At the RPBE level, LuAuGe [P63mc, #186] (at 8 GPa) (remark: doubtful) shows a DOS within ~0.2 eV of EF of 0.135 states/eV per atom.

According to GGA-PBE, ordered Sc0.5In0.5N [P3m1, #156] (remark: without LO-TO splitting) has a top zone-centre optical mode of 551 1/cm.

According to GGA-PBEsol, Zn2STe [P3m1] has a bulk elastic modulus of 61 GPa.

At the r²SCAN level, Nb3Sb [Pm-3n] (-3.6% uniaxial strain along [001]) shows a volume per atom of 18 Å3/atom. Experiment gives unstrained Nb3Sb (Pm-3n) a volume of 18.19 Å³/atom (diffraction).